Computed values

Compound & Symmetry & Method & Formation energy [eV per atom] & observed \\
\hline
BiCu3SnS4 & P1 & r2SCAN+rVV10 & -0.4 & - \\
rhombohedral Ir5Ni5Ba6Rb4O30 & #166 & r²SCAN & -1.6 & - \\
triclinic Sn2Cr2S5 & #2 & r2SCAN+rVV10 & -0.8 & - \\
rhombohedral Rh2O3 & #167 & r²SCAN & -0.9 & Rh2O3 (phase not stated): formation enthalpy = -91.5 kcal/mol (298 K) \\
tetragonal Fe2CuO4 & #141 & r2SCAN+U & -1.4 & Fe2CuO4 (phase not stated): formation enthalpy = -231.35 kcal/mol (298 K) \\
tetragonal ordered CdTe0.5Se0.5 & #122 & r2SCAN+rVV10 & -0.6 & - \\
tetragonal MoNbKO6 & #100 & r2SCAN+rVV10 & -2.5 & - \\
NaTaWO6 & Pnma & r2SCANh & -2.6 & - \\
monoclinic VO2·H2O & #15 & r2SCAN+U & -1.7 & - \\
Mg2AlNbO6 & R3 & r²SCAN & -3.0 & - \\
tetragonal NiLiO2 & #88 & r2SCAN+U & -1.5 & NiLiO2 (R-3m): formation enthalpy = -593.2 kJ/mol (powder, 298 K, high-temperature oxide melt drop solution calorimetry) \\
orthorhombic MnGeTeO6 & #33 & r2SCAN+U+rVV10 & -1.5 & - \\
Hf5B2 & C2/c & r²SCAN & -0.3 & - \\
orthorhombic CuSiO3 & #51 & r2SCAN+U & -2.1 & - \\
xenotime-type ScPO4 & - & r²SCAN & -3.2 & - \\
orthorhombic NiBBi & #62 & r2SCAN+rVV10 & 0.2 & - \\
monoclinic Sb3Te5 & #13 & r2SCAN+rVV10 & -0.1 & - \\
orthorhombic PtCsFrSb2 & #63 & r2SCAN+rVV10 & -0.6 & - \\
tetragonal FeSr3SbO7 & #107 & r2SCAN+U & -2.5 & - \\
tetragonal Al2CoMn & #139 & r²SCAN & -0.4 & - \\
Li2Ni2(SO4)3 & Pbcn & r2SCAN+U & -1.7 & - \\
orthorhombic Fe2Sc3Si3 & #63 & r²SCAN & -0.7 & - \\
monoclinic ZrGaO4 & #12 & r²SCAN & -2.6 & - \\
Al2Mo3N6 & P6322 & r²SCAN & -1.0 & - \\